Stillinger-Weber (force field) predicts that Cd2 Hg1 Se3 [Cc] (-0.75% isotropic strain within the (001) plane) has a V/N of 27.6 A^3/atom.
DFT-r2SCAN gives Zn1 Zr5 [P-62m] a V/N of 21.8 A^3/atom.
MACE-MPA-0 (machine-learned potential) predicts that F2 Ni1 O2 Sr2 [I4/mmm] has a V/N of 15.2 A^3/atom.
PET-OMat-S (machine-learned potential) gives Ni1 Ru1 Sn4 [R-3m] a V/N of 21.3 A^3/atom.
DFT-PBEsol predicts that In6 O12 W1 [R-3] (under uniaxial strain of -2.4% in the [0001] direction) has a V/N of 12.2 A^3/atom. Experimentally, unstrained In6 O12 W1 (R-3) has a volume of 12.19 Å³/atom (diffraction).
DFT-r2SCAN gives MgSc2SeS2Te [P1] a V/N of 29.8 A^3/atom.
r²SCAN+rVV10 predicts that WCo3Al2 [P4/mmm] has a V/N of 11.6 A^3/atom.
PET-OMat-S (machine-learned potential) predicts that Al2 As2 Ga1 P1 [I-4m2] (+1.2% isotropic strain within the (001) plane) has a V/N of 22.9 A^3/atom.
SCAN gives wurtzite CdTe [P6<sub>3</sub>mc] a V/N of 34.9 A^3/atom. Experiment gives CdTe (F-43m) a volume of 34.01 Å³/atom (diffraction).
r²SCAN+SOC gives F5 In1 Sn1 [Immm] a V/N of 20.5 A^3/atom.
DFT-HSE06 gives calcite CaCO<sub>3</sub> [R-3c] (external pressure of 4 GPa) a V/N of 11.9 A^3/atom. When CaCO3 (R-3c) at ambient pressure is measured, the volume is 12.27 Å³/atom (diffraction).
DFT-PBEsol gives MnCr2Se4 [P-1] (-2% biaxial strain in the (001) plane) a V/N of 18.1 A^3/atom.
MACE-MPA-0 (machine-learned potential) predicts that AuCu6Ge [P-6m2] has a V/N of 13.3 A^3/atom.
DFT-PBEsol predicts that Al1 Au4 Sc1 [F-43m] has a V/N of 18.5 A^3/atom.
PET-OMat-S (machine-learned potential) predicts that Cl2 I1 Li1 [P6<sub>3</sub>/mmc] has a V/N of 28.0 A^3/atom.
DFT-PBEsol gives Ga5 In1 P6 [P-4m2] a V/N of 20.9 A^3/atom.
MACE-MPA-0 (machine-learned potential) predicts that ZrCuGe2 [P4/nmm] has a V/N of 16.8 A^3/atom.
DFT-HSE06 gives Al2 In3 P4 Sb1 [Imm2] a V/N of 25.1 A^3/atom.
DFT-HSE06 gives Ga1 I6 In2 Na1 [R-3] a V/N of 40.3 A^3/atom.
SevenNet-l3i5 (machine-learned potential) predicts that La3ScO [Pm-3m] has a V/N of 26.4 A^3/atom.
PET-MAD-S 1.6+D3(BJ) (machine-learned potential) gives rhombohedral Ca<sub>3</sub>SiO<sub>5</sub> [R3m] (under uniaxial strain of +0.5% in the [0001] direction) a V/N of 13.5 A^3/atom. Experimentally, unstrained Ca3SiO5 (R3m) has a volume of 13.10 Å³/atom (diffraction).
r²SCAN+D3(BJ)-ATM+SOC predicts that As1 Ga2 O8 Ta1 [Cmmm] (-3.6% isotropic strain within the (010) plane) has a V/N of 9.6 A^3/atom.
DFT-r2SCAN gives Ge4 Si3 Sn5 [Cm] a V/N of 26.9 A^3/atom.
PET-OMAD-S (machine-learned potential) predicts that F3 Li1 Na2 O3 W1 [R3] has a V/N of 12.6 A^3/atom.